In experiments on Mn1 P1 Rh1 (P-62m), the saturation moment per atom is 1.067 μB (single crystal, 2 K, SQUID magnetometry). r²SCAN+rVV10 gives tetragonal Mn1 P1 Rh1 (No. 129) a max. atomic moment of 2.54 μ_B, a magnetisation μ<sub>0M</sub> of 0.00 T, a spin polarization ratio at the Fermi energy (absolute value) of 0.0 % and an energy change from FM to the most stable non-FM ordering of -50.2 meV per magnetic atom.
Experiment gives Mn(OH)2 (P-3m1) an ordered moment of 4.9 μB (trigonal, for Mn, 4.2 K). r²SCAN+rVV10 predicts that pyrochroite manganese hydroxide (No. 164) has a max. atomic moment of 4.25 μ_B, a magnetisation μ<sub>0M</sub> of 0.00 T and an energy change from FM to the most stable non-FM ordering of -8 meV per magnetic atom.
r²SCAN predicts that tetragonal Ga1 Mn5 Pt2 (No. 139) has a max. atomic moment of 3.79 μ_B, a magnetisation μ<sub>0M</sub> of 0.00 T, a spin polarization ratio at the Fermi energy (absolute value) of 0.0 % and an energy change from FM to the most stable non-FM ordering of -178 meV per magnetic atom.
r²SCAN predicts that orthorhombic As1 Ba1 Gd1 Mn1 Te2 (No. 63) has a max. atomic moment of 7.01 μ_B, a magnetisation μ<sub>0M</sub> of 0.00 T and an energy change from FM to the most stable non-FM ordering of -43 meV per magnetic atom.
In the lab, Cs1 Fe1 O2 (Pbca) shows an ordered moment of 3.9 μB (for Fe, neutron powder diffraction). GGA-PBE predicts that orthorhombic Cs1 Fe1 O2 (No. 46) has a max. atomic moment of 3.18 μ_B, a magnetisation μ<sub>0M</sub> of 0.00 T and an energy change from FM to the most stable non-FM ordering of -681 meV per magnetic atom.
r²SCAN+rVV10 gives rhombohedral Br2 Ni4 S3 (No. 166) a max. atomic moment of 1.37 μ_B and a magnetisation μ<sub>0M</sub> of 0.00 T.
r²SCAN+U gives monoclinic Cl6 Li1 Mn1 W1 (No. 5) (remark: the magnetic order is undecided) a max. atomic moment of 4.49 μ_B, a magnetisation μ<sub>0M</sub> of 0.11 T and an energy change from FM to the most stable non-FM ordering of -4 meV per magnetic atom.
r²SCAN+U predicts that rhombohedral Ba2 Fe1 O6 Ti1 (No. 166) has a max. atomic moment of 4.04 μ_B, a magnetisation μ<sub>0M</sub> of 0.00 T and an energy change from FM to the most stable non-FM ordering of -6 meV per magnetic atom.
r²SCAN+rVV10 gives monoclinic Ag1 Cl8 Ga2 (No. 12) (remark: the magnetic order is undecided) a max. atomic moment of 0.38 μ_B, a magnetisation μ<sub>0M</sub> of 0.00 T and an energy change from FM to the most stable non-FM ordering of 0.0 meV per magnetic atom.
r²SCAN gives CrSnF6 (P-1) a max. atomic moment of 3.11 μ_B, a magnetisation μ<sub>0M</sub> of 0.41 T and an energy change from FM to the most stable non-FM ordering of 1.4 meV per magnetic atom.
r²SCAN predicts that rhombohedral Hf2 Ni9 Sc1 (No. 166) (remark: the magnetic order is undecided) has a max. atomic moment of 0.09 μ_B, a magnetisation μ<sub>0M</sub> of 0.03 T, a spin polarization ratio at the Fermi energy (absolute value) of 69 % and an energy change from FM to the most stable non-FM ordering of 1 meV per magnetic atom.
GGA-PBE gives triclinic Br4 Cl8 K3 Mn3 (No. 2) a max. atomic moment of 3.49 μ_B, a magnetisation μ<sub>0M</sub> of 0.25 T and an energy change from FM to the most stable non-FM ordering of 8 meV per magnetic atom.